r²SCAN run on AuSe2 (P21/m, no. 11) finished: shear modulus G = 15.7 GPa, Young's modulus (Y) = 40.1 GPa, Poisson's ratio = 0.27, ρ = 8.18 g/cm3, bulk modulus = 24.5 GPa, universal elastic anisotropy (AU) = 3.4
r2SCAN+rVV10 run on Cs2ZnPdCl6 (I4/mmm, no. 139) finished: electron effective mass for density of states calculations = 2.9 m_0, effective density of states for electrons at room temperature = 1.2e+20 cm⁻³, energy separation to the next conduction band = 3.38 eV, effective mass of a hole (m*h) = 2.1 m_0, mh* (DOS) = 2.2 m_0, hole effective density of states (Nv) at room temperature = 8.5e+19 cm⁻³
r²SCAN run on La3Ru2Ag (P4/mmm, no. 123) finished: bulk modulus B0 = 72 GPa
r²SCAN run on La2Pt5Zn5 (Pmmm, no. 47) finished: ΔHf = -0.8 eV per atom
r²SCAN run on 2-MnP4 finished: occupation n_3d per Mn atom = 6.2, normalized first moment of the occupied Mn 3d projected density of states about the VBM = -1.90 eV, occupation n_3p per P atom = 3.4, normalized first moment of the occupied P 3p projected density of states about the VBM = -5.00 eV
r²SCAN run on Cd3GeO5 (P4/nmm, no. 129) finished: occupation n_2p per O atom = 5.2, normalized first moment of the occupied O 2p projected density of states about the VBM = -2.52 eV
r²SCAN run on Sr2PdP2 (C2/m, no. 12) finished: interband ε2 averaged over 800–2500 nm = 9.1
r2SCAN shifted to the HSE06 gap run on wolframite InTaO4 (P2/c, no. 13) finished: index of refraction along b at a wavelength of 589 nm = 2.06, refractive index n for 589 nm light polarised at 34° to the c axis = 2.10, RI at 589 nm (vibration direction 36° from a) = 2.13
r²SCAN run on BaCuAgGe2 (I-4m2, no. 119) finished: volume-specific absorption cross-section σ_abs/V of a small sphere in H₂O (400–700 nm) = 18 μm²/μm³, volume-specific absorption cross-section σ_abs/V of a small sphere in H₂O (700–1350 nm) = 11 μm²/μm³
r²SCAN run on LaY2Mg3RhIr2 (Amm2) finished: interband ε2 averaged over 800–2500 nm = 41
r²SCAN run on LaF3 (Pnma, no. 62) finished: Vzz at the La nucleus = 11.1 ×10²¹ V/m², (Vxx − Vyy)/Vzz at the La site = 0.41, magnitude of e²qQ/h at the La site = 55.1 MHz, highest La NQR frequency = 11.6 MHz [experiment: LaF3 (P-3c1): field gradient asymmetry = 0.82 (for La, by nuclear magnetic resonance, on a powder), quadrupole coupling = 15.9 MHz (for La, for ¹³⁹La, by nuclear magnetic resonance, on a powder)]
r²SCAN run on Ti2CoIr2CuIn2 (P-4m2, no. 115) finished: shear modulus G = 56.7 GPa, Young's modulus (Y) = 154 GPa, Poisson's ratio = 0.36, ρ = 11.3 g/cm3, bulk modulus = 182 GPa, universal elastic anisotropy (AU) = 1.4
HSE run on Se (P3221, no. 154) finished: calculated band-gap energy = 1.9 eV [experiment: Se (hexagonal tellurium structure): band gap = 1.8 eV (298 K)]
r²SCAN run on In3Ga2Sn3 (P-1) finished: occupation n_5s per In atom = 1.3, barycentre of the filled part of the In 5s band referenced to the Fermi energy = -4.65 eV, occupation n_5p per In atom = 1.7, barycentre of the filled part of the In 5p band referenced to the Fermi energy = -3.73 eV, occupation n_4s per Ga atom = 1.2, barycentre of the filled part of the Ga 4s band referenced to the Fermi energy = -5.74 eV
r2SCAN+rVV10 run on Ca2As (I4/mmm, no. 139) finished: ε2^inter(0.5 eV) = 2.9, ε2^inter(0.75 eV) = 3.0, ε2^inter(1 eV) = 2.8, ε2^inter(1.25 eV) = 3.0, ε2^inter(1.5 eV) = 4.1, ε2^inter(2 eV) = 4.7
r²SCAN run on Zr2Zn3 (P4/mbm) finished: ρλ product along the least favorable axis = 55.5 ×10⁻¹⁶ Ω m²
r²SCAN run on Au6Zn2In (C2/m, no. 12) finished: Vzz at the Zn nucleus = 3.73 ×10²¹ V/m², (Vxx − Vyy)/Vzz at the Zn site = 0.10, magnitude of e²qQ/h at the Zn site = 11.0 MHz, highest Zn NQR frequency = 3.29 MHz, Vzz at the In nucleus = -12.1 ×10²¹ V/m², (Vxx − Vyy)/Vzz at the In site = 0.27
r2SCAN+rVV10 run on C16H14O5 (P-1) finished: electron effective mass for density of states calculations = 3.8 m_0, effective density of states for electrons at room temperature = 1.8e+20 cm⁻³, energy separation to the next conduction band = 0.20 eV, effective mass of a hole (m*h) = 6.4 m_0, mh* (DOS) = 6.4 m_0, hole effective density of states (Nv) at room temperature = 4e+20 cm⁻³
r²SCAN run on YScGaAl (F-43m) finished: volume per atom = 21 Å3/atom
r2SCAN+U run on CoAs2O6 (P-31m, no. 162) finished: magnitude of e²qQ/h at the As site = 15.5 MHz, highest As NQR frequency = 7.77 MHz, Vzz at the O nucleus = -13.2 ×10²¹ V/m², (Vxx − Vyy)/Vzz at the O site = 0.49, magnitude of e²qQ/h at the O site = 8.20 MHz, highest O NQR frequency = 2.36 MHz
r²SCAN run on ScCo4Pd (F-43m, no. 216) finished: net magnetization = 1.00 T, spin polarization P at the Fermi energy = -75 %
r²SCAN run on Sc3Mg3Pd2Au (P-62m, no. 189) finished: density of states at the Fermi energy including spin-orbit interaction = 0.81 per eV per atom
r²SCAN run on UBC (Cmcm, no. 63) finished: magnetic moment per atom = 0.0 Bohr magnetons per atom
r²SCAN run on Hf3Pd12Bi (P4/mmm, no. 123) finished: Hf 5d PDOS at EF (states/eV/Hf atom) = 0.32, Pd 4d PDOS at EF (states/eV/Pd atom) = 0.19, Bi 6s PDOS at EF (states/eV/Bi atom) = 0.022, Bi 6p PDOS at EF (states/eV/Bi atom) = 1.65